First-principles data

Compound; Symmetry; Theory; V/N [A^3/atom]; observed
PbSO3 (lead sulfite); P21/m, No. 11; r²SCAN; 14.7; volume = 14.77 Å³/atom (diffraction)
monoclinic arsenic triselenide; -; PBE+D3(BJ); 24.1; volume = 25.93 Å³/atom (diffraction)
Tl2Ga2SeS3; Pma2; PET-OMAD-S (machine-learned potential); 23.6; -
GeHf2O6; C222, No. 21; MACE-MPA-0 (machine-learned potential); 22.2; -
ordered Mg0.5Zn0.5O; Cmmm, No. 65; rigid-ion Morse (force field); 12.4; -
zinc blende boron phosphide; -; optB88-vdW; 11.8; volume = 11.68 Å³/atom (diffraction)
zinc blende Sn0.5Ge0.5; -; rev-vdW-DF2; 29.7; -
NiAl2; Immm, No. 71; MEAM (force field); 13.3; -